* FeNiPt₆ intermetallic (I4/mmm, No. 139): PBEsol volume 14.1 Å³ per atom
* YGeTaO₆ (P4₂nm, No. 102): PBEsol hole mass (harmonic mean over directions) 2.361 m_e, shear modulus (Hill average) 90.85 GPa, Young's modulus (Hill average) 237.2 GPa, elastic constant C11 266.2 GPa, elastic constant C12 173.9 GPa
* Au₂Cu₄Sn₃ intermetallic (C2/m, No. 12): OFR2 (remark: doubtful: it includes the strain energy of another functional's geometry) formation energy 0.00 eV per atom
* HfSiO₄ (F-43m, No. 216): MACE-MPA-0 (machine-learned potential) volume 23.4 Å³ per atom [measured: HfSiO4 (I41/amd): volume 10.73 Å³/atom (diffraction)]
* K2CdSi (Cmcm): PBEsol (remark: without LO-TO splitting) highest zone-center phonon frequency 303 cm⁻¹
* PuGa₂ intermetallic (P6/mmm, No. 191): PBEsol+SOC density of states within about 0.2 eV of the Fermi level 1.972 states/eV per atom, largest spin moment on one atom 4.704 μB, largest orbital moment on one atom, in size 2.253 μB
* Au₂In₂Sn intermetallic (P-3m1, No. 164): PET-OMAD-S (machine-learned potential) bulk modulus 66 GPa
* YSiGe (P-6m2), P-6m2 order with 100% unlike pairs: PBEsol density of states within about 0.4 eV of the Fermi level 0.542 states/eV per atom, highest zone-centre vibration of the computed cell 304.3 cm⁻¹, energy relative to the P6/mmm order 5.510 meV/atom